DFT results

When rhombohedral Bi is calculated with GGA-PBEsol, the V/N is 34.4 Å³/atom. As measured, it has a volume of 35.38 Å³/atom (diffraction).
When Sc2InGaN4 in P4/mmm is calculated with GGA-PBEsol, the V/N is 11.2 Å³/atom.
When rock-salt ZnO in Fm-3m, No. 225 is calculated with GGA-PBE, the V/N is 10.1 Å³/atom. When ZnO (P63mc) is measured, the volume is 11.90 Å³/atom (293 K, diffraction).
We ran MACE-MPA-0+D3(BJ) (machine-learned potential) on ZnScAlO4 in Imma, No. 74 and found that its V/N is 10.8 Å³/atom.
When Na4MoWO8 in F-43m, No. 216 is calculated with PET-MAD-S 1.6 (machine-learned potential), the V/N is 13.3 Å³/atom.
We ran r2SCAN meta-GGA on TaSiAs in P4/nmm, No. 129 and found that its V/N is 16.1 Å³/atom. Experiment gives TaSiAs (P4/nmm) a volume of 16.03 Å³/atom (diffraction).
We ran GGA-PBE on NbMoPd2Si2 in Pmn21 and found that its V/N is 15.0 Å³/atom.
We ran PET-OMAD-S (machine-learned potential) on LiCuCl2 in P3m1 and found that its V/N is 19.2 Å³/atom.
When Cu2O in Pn-3m is calculated with GGA-PBEsol, the V/N is 12.6 Å³/atom. Experiment gives it a volume of 12.97 Å³/atom (diffraction).
We ran GGA-PBEsol on CsTlCl3 in Fm-3m, No. 225 and found that its V/N is 33.6 Å³/atom.
When wurtzite InSb in P63mc is calculated with PET-OMAD-S (machine-learned potential), the V/N is 34.6 Å³/atom. When InSb (F-43m) is measured, the volume is 34.12 Å³/atom (diffraction).
We ran MACE-MPA-0 (machine-learned potential) on Zr3C2N in P6322, No. 182 and found that its V/N is 12.7 Å³/atom.